Compound  Space group  Case  Method  Computed minimum direct energy gap [eV]  experimental value
RbHS  Cmcm  (001) plane strained biaxially by -1%  GGA-PBEsol  2.936  -
SnGeSi6  Pmm2  at 1 GPa  HSE  0.836  -
KCsH2I4  I422  at p = 2 GPa  DD-RSH-CAM  5.851  -
Zn4HgSeTe4  I-4  -  WC  0.770  -
MoZnN2  P63/mmc  +1% biaxial (0001) strain at constant perpendicular cell length  HSE  2.324  -
Li6OTe2  P-3m1  -  TASK  3.130  -
Ga2SrSe2Te2  Cccm  constrained to the BaGa2Se2Te2 lattice  HISS  2.262  -
Al2CdTe2Se2  C2  -  HSE12  2.703  -
BeHgCdTe3  Imm2  -  revPBE0  2.009  -
Ga2CdSe4  P-42m  -  HSE  1.999  Ga2CdSe4 (I-4): smallest direct gap = 2.43 eV (direct, optical absorption)
GaZn2LiS4  I-42m  at p = 15 GPa  HSE  4.110  -
Al2Te3  P3m1  -  rev-vdW-DF2  0.956  Al2Te3 (wurtzite, P63mc): optical gap = 2.2 eV (300 K)
Be2SnSiAs4  I-4  +1.6% biaxial strain in the (110) plane  evGW0@r2SCAN  1.571  -
HfZr4S3Se7  P3m1  -  DFT-LDA  0.804  -
Cd4BeSe5  I-4  constrained to the BeHg4Se5 lattice  HISS  2.265  -
AuLaS2  P21/m  -  LDA (VWN)  1.358  -
Sn2ZrN4  R3m  -  HSEsol  1.953  -
SnBr2  C2/m  at p = 6 GPa  TASK  2.478  SnBr2 (Pnma) at ambient pressure: band gap = 3.4 eV (powder, 300 K, diffuse reflectance)
Al2BiLaO6  Imm2  uniaxial [100] strain of -3%  r²SCAN  4.022  -
SnCa6O8  Fm-3m  at p = 1.5 GPa  TPSSh  4.515  -
Y2CdSiO6  R-3  constrained to the CdLa2SiO6 lattice  HSE  5.168  -
Ga2O3  P63/mmc  -  r2SCAN+D3(BJ)-ATM  2.899  Ga2O3 (β, C2/m): smallest direct gap = 4.9 eV (ARPES)
CuKO  I4/mmm  (001) plane strained biaxially by +3%  DD-r2SCANH  3.931  -
CsRbScInO4  P2/m  -  HSE  4.403  -